Calculated properties

Q: What does r2SCAN+D3(BJ) give for monoclinic Ga2IBr [C2/m] (-0.8% equibiaxial strain in (001))?
A: The strain energy Es is 0.837 meV/atom and the average in-plane stress (tensile positive) is -0.424 GPa.

Q: What does DFT (LDA) give for Pb2ZrTiO6 [Pmm2] (+1.5% biaxial strain in the (001) plane) (remark: doubtful)?
A: The electron effective mass m* is 1.03 m_0.

Q: What does SevenNet-0 (machine-learned potential) give for AuPF6 [F-43m]?
A: The lowest q = 0 optical phonon frequency ν_opt (minus sign if imaginary) is -82.77 cm-1.

Q: What does MACE-MPA-0 (machine-learned potential) give for orthorhombic CdZn2STe2 [C222] (+2% equibiaxial strain in (001))?
A: The strain energy Es is 3.684 meV/atom and the average in-plane stress (tensile positive) is 1.149 GPa.

Q: What does DFT-HSE06 give for tetragonal MgAl2GeN4 [I-42m]?
A: The mean atomic volume is 11.0 A^3/atom.

Q: What does DFT-HSE06 give for trigonal Ca3SnNb2O9 [P-3m1]?
A: The DOS within ~0.4 eV of EF is 0.240 states/eV per atom.

Q: What does DFT-HSE06 give for rhombohedral Sr8SnPbO12 [R-3] (ε_[11-20] = -1%, uniaxial)?
A: The onset of the high-absorption region (α ≥ 10/μm) is 4.497 eV, the reflectance at 589 nm is 10.07 %, the refractive index at 589 nm is 1.930, the imaginary refractive index (589 nm) is 0.000, the refractive index at 193 nm is 2.363 and the imaginary refractive index (193 nm) is 0.448.

Q: What does HSEsol give for hexagonal Mo4AlGeC2 [P-6m2] (-2.4% equibiaxial strain in (10-10))?
A: The DOS within ~0.2 eV of EF is 0.410 states/eV per atom, the strain energy Es is 21.16 meV/atom and the average in-plane stress (tensile positive) is -11.30 GPa.

Q: What does AM05 give for Pd2B [Pnnm] (+2.25% biaxial strain in the (001) plane)?
A: The DOS within ~0.2 eV of EF is 0.286 states/eV per atom.

Q: What does DFT-PBEsol give for rhombohedral Y4HfZr3O14 [R-3m] (+3% equibiaxial strain in (0001))?
A: The strain energy Es is 20.98 meV/atom and the average in-plane stress (tensile positive) is 8.482 GPa.

Q: What does CHGNet 0.3.0 (machine-learned potential) give for rhombohedral MgCoNi3O8 [R-3m] (remark: without LO-TO splitting)?
A: The highest-frequency Γ mode without LO–TO splitting is 593 cm-1.

Task: estimate the PET-OMat-S (machine-learned potential) result for tetragonal RhCo4 [I4/m].
Answer: Hill shear modulus 83.20 GPa, Young's modulus E in the Hill approximation 208.8 GPa, elastic tensor component C11 232.4 GPa, elastic tensor component C12 82.00 GPa, elastic tensor component C13 112.5 GPa and elastic tensor component C33 199.3 GPa

Q: What does DFT-r2SCAN give for tetragonal ScSb [P4/mmm]?
A: The DOS within ~0.2 eV of EF is 1.088 states/eV per atom and the mean Fermi velocity ⟨vF⟩ is 3.158 10⁵ m/s.

Q: What does DFT-r2SCAN give for rhombohedral Ta2Nb2VC5 [R3m] (+1.5% equibiaxial strain in (0001))?
A: The mean atomic volume is 11.0 A^3/atom.

Task: estimate the DFT-HSE06 result for orthorhombic VNiSb [Pnma] (lattice fixed to that of VNiAs).
Answer: calculated band gap 0.00 eV

Q: What does DFT-PBEsol give for orthorhombic BeZnGe2N4 [Ama2] (remark: doubtful: it relaxed to a cell whose proportions differ from the given one's by over 8%)?
A: The calculated band gap is 1.63 eV.

Task: estimate the rMS-RPBEl result for tetragonal V3Cr5 [P4/mmm] (remark: doubtful: it includes the strain energy of another functional's geometry).
Answer: enthalpy of formation -0.01 eV/atom

In experiments on unstrained Ti2Cu3 (P4/nmm), the volume is 13.67 Å³/atom (diffraction).
Task: estimate the r2SCAN+D3(BJ) result for tetragonal Ti2Cu3 [P4/nmm] (+1.2% equibiaxial strain in (001)).
Answer: mean atomic volume 13.4 A^3/atom

Task: estimate the DFT-PBEsol result for hexagonal CaLaGdCu6 [P63/mmc].
Answer: enthalpy of formation -0.14 eV/atom

Task: estimate the DFT-PBEsol result for orthorhombic La2Au2AlInGa4 [Pmm2].
Answer: mean atomic volume 20.8 A^3/atom

Q: What does DFT-PBEsol give for BaMnO3 [P-3m1] (remark: not the ground state)?
A: The magnetic moment per atom is 0.60 μB per atom.

Q: What does DD-RSH-CAM give for hexagonal CaCdPH [P63mc]?
A: The calculated band gap is 2.00 eV.

Task: estimate the optB88-vdW result for PtPdNi2SiGe3 [Pm] (-0.8% uniaxial strain along [001]).
Answer: DOS within ~0.2 eV of EF 0.343 states/eV per atom, strain energy Es 0.273 meV/atom and stress along the uniaxial loading direction (positive for tension) -0.889 GPa

Q: What does OFR2 give for tetragonal Sc2OsPd [P4/mmm] (lattice fixed to that of Sc2OsNi)?
A: The DOS within ~0.2 eV of EF is 0.279 states/eV per atom.